Ge2SnSiO8 (P1)
functional: DFT-PBE
formation energy: -1.81 eV/atom

niobium diarsenide (C2/m, no. 12), (010) surface plane, 3.4 Å film
functional: DFT-PBE
surface energy: 1.14 J/m2

Sr2PbO4-type cadmium orthostannate, (010) surface plane, 14.9 Å film
functional: DFT-PBEsol
electron affinity: 5.38 eV

Hf3S4Se2 (Cm, no. 8), 2D sheet, 2 layers
functional: DFT-r2SCAN
remark: doubtful
electron affinity: 5.07 eV

CSi3 (Imm2, no. 44)
functional: DFT (LDA)
density of states within about 0.2 eV of the Fermi level: 0.113 states/eV per atom

O4TiV (Cmmm, no. 65), (010) surface plane, 6.6 Å film
functional: DFT-PBE
electron affinity: 5.22 eV

2H-copper scandium oxide
functional: DFT-PBEsol
volume: 12.6 Å³/atom
measured: volume 12.78 Å³/atom (11 K, diffraction)

orthorhombic barium dichloride (Pnma, no. 62), (001) surface plane, 18.7 Å film
functional: PBE0@PBE
electron affinity: 0.84 eV

InAuSb2 (P3m1), (11-20) surface, 6.4 Å film
functional: DFT-PBEsol
electron affinity: 4.56 eV

MnTe2Zn (P-3m1, no. 164), (10-10) surface plane, 10.7 Å film
functional: DFT-PBE
work function: 4.81 eV

rocksalt sodium fluoride (Fm-3m, no. 225), (001) surface plane, 6.8 Å film
functional: DFT (LDA)
mean distance to the nearest neighbour: 2.245 Å
distance between the film's outermost nuclei: 4.510 Å
shortest distance between two atoms: 2.241 Å

Al4Ba (I4/mmm, no. 139), (100) surface plane, 11.3 Å film
functional: DFT-PBE
remark: doubtful: it includes the strain energy of another functional's geometry
surface energy: 0.77 J/m2

N2NbTi (I41/amd, no. 141), (001) surface plane, 6.4 Å film
functional: DFT-PBE
density of states within about 0.2 eV of the Fermi level: 0.531 states/eV per atom

Al4As6Ga3P (Cm, no. 8)
functional: DFT (LDA)
remark: doubtful: it includes the strain energy of another functional's geometry
formation energy: -0.39 eV/atom

GaIn5Se6 (Cm, no. 8)
functional: PBE+D3(BJ)
mean electron effective mass: 0.07 m_e

CoFe2Ni (P4/mmm, no. 123), (110) surface plane, 8.1 Å film
functional: BLYP
work function: 4.20 eV

In3GaSe4 (P3m1), neutral In vacancy (site 3 of 3), 32-atom cell, from the pure elements
functional: DFT (LDA)
remark: doubtful: it includes the strain energy of another functional's geometry
formation energy: 2.54 eV

Bi5SbTe9 (Cm, no. 8)
functional: PET-MAD-S 1.6+D3(BJ) (machine-learned potential)
volume: 34.7 Å³/atom

AsIn3P2 (I-4m2, no. 119), neutral missing As atom, 30-atom cell
functional: optB88-vdW
remark: doubtful
net spin moment of the cell: 0.139 μB
largest spin moment on one atom: 0.015 μB

HfN3TiV (P3m1, no. 156), O atom occupying a N lattice site (next to 3 Hf and 3 Ti), 8.33% O
functional: DFT-PBEsol
density of states within about 0.4 eV of the Fermi level: 0.493 states/eV per atom

GaSeTeTl (P63mc, no. 186), 2D sheet, 1 layer
functional: PBE+D3+SOC
remark: doubtful
ionization energy: 4.60 eV

HfSe4Zr (C2/m, no. 12), 2D sheet, 2 layers
functional: DFT-PBE
ionization energy: 5.46 eV

GeSi (P1, no. 1)
functional: DFT-r2SCAN
formation energy: 0.20 eV/atom

delta′-dititanium nitride (I41/amd, no. 141), neutral missing N atom, 30-atom cell, N-rich
functional: WC
remark: doubtful: it includes the strain energy of another functional's geometry
formation energy: 5.28 eV

Fe6Ge4Li (R-3m, no. 166), (0001) surface plane, 19.2 Å film
functional: DFT-PBEsol
surface energy: 1.76 J/m2

AlCNb2 MAX phase, Ga atom occupying an Al lattice site, 12.5% Ga
functional: DFT-PBE
lattice constant a: 3.116 Å
lattice constant c: 13.89 Å
mean distance from the doped site to its 12 nearest neighbours: 2.990 Å
change in volume per atom: -0.019 %

indium triphosphide (R-3m, no. 166), As atom occupying a P lattice site, 16.7% As
functional: DFT-r2SCAN
remark: doubtful
density of states within about 0.4 eV of the Fermi level: 0.115 states/eV per atom

As2Fe8PbSb (I4mm, no. 107)
functional: DFT-PBEsol
volume: 14.2 Å³/atom

copper indium oxide (P3m1, no. 156), (11-20) surface plane, 5.1 Å film
functional: r2SCAN+SOC
density of states within about 0.2 eV of the Fermi level: 0.511 states/eV per atom

theta-Al2Cu, (101) surface plane, 3.8 Å film
functional: PET-OMat-S (machine-learned potential)
surface energy: 1.09 J/m2

Al2GaO6Sc (Cm, no. 8)
functional: SevenNet-l3i5 (machine-learned potential)
remark: doubtful: the cell and its end members may not have kept one structure
energy of mixing from AlGaO3 and AlScO3 in the C2/m structure: 45.43 meV/atom

Al4As3P (Cm)
functional: DFT-PBEsol
mean distance from As to its 4 nearest neighbours: 2.451 Å
mean distance from P to its 4 nearest neighbours: 2.395 Å